First-principles data

[r²SCAN] MgZn3S2Se2 [P3m1], Te substituting for S (site 2 of 4), 1 in 12: calculated width of the largest electronic gap close to E_F = 1.962 eV, calculated ε(lowest unoccupied) − ε(highest occupied) = 1.962 eV
[HSE06] Ag₃P₁₁ [Cm, No. 8], Pb-for-P substitution (Pb_P) (site 5 of 7), 1 in 22: calculated width of the largest electronic gap close to E_F = 1.115 eV, calculated ε(lowest unoccupied) − ε(highest occupied) = 0.000 eV
[HSE06] Sr2CoReO6 [I4/m], neutral Sr vacancy, 30-atom cell (remark: doubtful): calculated width of the largest electronic gap close to E_F = 0.777 eV, total magnetic moment per cell = 8 μB, maximum atom-resolved spin moment = 2.718 μB
[B3LYP] Sr₃CaHf₄O₁₂ [Pm, No. 6], Sn-for-Hf substitution (Sn_Hf) (site 1 of 2), 1 in 8: calculated width of the largest electronic gap close to E_F = 6.193 eV, calculated ε(lowest unoccupied) − ε(highest occupied) = 6.193 eV
[r2SCAN+D3(BJ)] BaZnTe2O7 [Ama2], I substituting for Te (6-fold site), 1 in 8: calculated width of the largest electronic gap close to E_F = 1.729 eV, calculated ε(lowest unoccupied) − ε(highest occupied) = 0.598 eV
[DD-r2SCANH] NaLaC2O6 [Pmc21], B substituting for C (site 1 of 2), 1 in 8 (remark: doubtful: the run may have ended in a false, metastable or unconverged electronic or spin state): calculated width of the largest electronic gap close to E_F = 7.313 eV, calculated ε(lowest unoccupied) − ε(highest occupied) = 0.000 eV
[LDA] K2AsHF6 [P1]: calculated width of the largest electronic gap close to E_F = 4.942 eV, calculated ε(lowest unoccupied) − ε(highest occupied) = 4.942 eV
[GW (G0W0 from r2SCAN)] wurtz-stannite AgCd₂GaS₄: calculated width of the largest electronic gap close to E_F = 2.007 eV, calculated ε(lowest unoccupied) − ε(highest occupied) = 2.007 eV; vs expt.: band gap 2.28 eV (single crystal, 297 K, optical absorption edge)
[HSE06] In₂GaAl₃N₆ [R3, No. 146], C-for-N substitution (C_N) (site 2 of 4), 1 in 24: calculated width of the largest electronic gap close to E_F = 1.223 eV, calculated ε(lowest unoccupied) − ε(highest occupied) = 1.056 eV, total magnetic moment per cell = 1 μB, maximum atom-resolved spin moment = 0.406 μB
[HSE06] InAl₇P₅As₃ [Cm, No. 8], neutral As-site vacancy (V_As) (site 2 of 3), 32-atom cell: calculated width of the largest electronic gap close to E_F = 0.847 eV, calculated ε(lowest unoccupied) − ε(highest occupied) = 0.000 eV
[PBEsol] zinc-blende ZnS [F4̄3m, No. 216], Au-for-Zn substitution (Au_Zn), 3.7% Au: calculated width of the largest electronic gap close to E_F = 1.641 eV, calculated ε(lowest unoccupied) − ε(highest occupied) = 0.000 eV; vs expt.: undoped ZnS (β, F-43m): band gap 3.6 eV (0 K)
[PBEsol] Rb₂CaZnF₆ [Fm3̄m, No. 225], S-for-F substitution (S_F), 1 in 24: calculated width of the largest electronic gap close to E_F = 4.214 eV, calculated ε(lowest unoccupied) − ε(highest occupied) = 0.000 eV